Computed values

At the DFT (PBEsol) level, SrIr₂Ge₂ (space group I4/mmm) shows a ρ(300 K) for 8 nm × 8 nm wire of 25.5 μΩ-cm. At the r2SCAN+rVV10 level, tetragonal BaO₂ (space group I4/mmm) shows a cell volume per atom of 16 Å³ per atom. As measured, BaO2 (I4/mmm) has a volume of 16.52 Å³/atom (diffraction). According to r2SCAN meta-GGA, NiSi₂ (space group Fm3̄m) has a spectral width of the hyperbolic region of 0.00 eV, a CIELAB chroma of 7, a L* value of 73, a CIELAB red–green component of -1, a b* component in CIE L*a*b* color space of -7 and a minimum plasma energy over polarizations of 5.37 eV. According to r2SCAN+rVV10, CdCl₂ (space group Pnnm) has a crystal density of 4.17 g/cm^3, a decomposition energy (negative if stable) of 17 meV atom⁻¹ and an E_coh per atom of 2.73 eV/atom. In the lab, CdCl2 (R-3m) shows a cohesive energy of 2.53 eV per atom. In the lab, CdCl2 (hexagonal, R-3m) shows a density of 4.047 g/cm³ (298 K). According to DFT (PBEsol), Hf₂TlC MAX phase has an electron-phonon resistivity at 300 K of 11 μΩ-cm. At the DFT (PBEsol) level, ordered Sn₀.₅Si₀.₅F₃ (space group P1) shows a calculated band gap of 4.9 eV. At the HSE06 hybrid DFT level, NaCuTe (space group P4/nmm) shows a cell volume per atom of 23 Å³ per atom. Measurements on it find a volume of 22.73 Å³/atom (diffraction). According to r2SCAN meta-GGA, reidite (ZrSiO₄) (space group I4₁/a) has a cell volume per atom of 10 Å³ per atom. In experiments on it, the volume is 9.81 Å³/atom (diffraction). At the HSE06 hybrid DFT level, Ba2PbZrO6 (space group R32) shows a calculated smallest direct gap of 2.73 eV and a calculated Eg^SOC of 2.71 eV. At the HSE06 hybrid DFT level, Zn2Al3Sb3Se2 (space group C2) shows a cell volume per atom of 27 Å³ per atom. According to PBEsol with the coupling to phonons, Sr₃Ag₂O₄Cl₂ (space group I4/mmm) has an electronic specific heat coefficient γ of 3.90 mJ/(mol K²). According to r2SCAN+rVV10, LuAgS₂ (space group I4₁md) has a frequency of the lowest-lying optical mode of 9 cm-1 and a maximum vibrational wavenumber of 324 cm-1.